DFT results

cinnabar-type HgSe was studied in r²SCAN (remark: without LO-TO splitting), where its maximum zone-center phonon frequency (no LO-TO splitting) equals 227 cm-1. Experimentally, HgSe (F-43m) has a highest zone-centre phonon of 133 cm⁻¹ (90 K, Raman scattering). tetragonal barium palladium tin silicide (BaPdSnSi2) in I4mm, No. 107 was studied in HSE06 (remark: without LO-TO splitting), where its maximum zone-center phonon frequency (no LO-TO splitting) equals 282 cm-1. Within HSE06, tetragonal lithium barium hafnium oxide (Li2BaHfO4) in I-42m, No. 121 (remark: without LO-TO splitting) is found to have a maximum zone-center phonon frequency (no LO-TO splitting) of 700 cm-1. Within LDA+SOC, monoclinic BiHg3ClI2 in Pm, No. 6 (remark: without LO-TO splitting) is found to have a maximum zone-center phonon frequency (no LO-TO splitting) of 213 cm-1.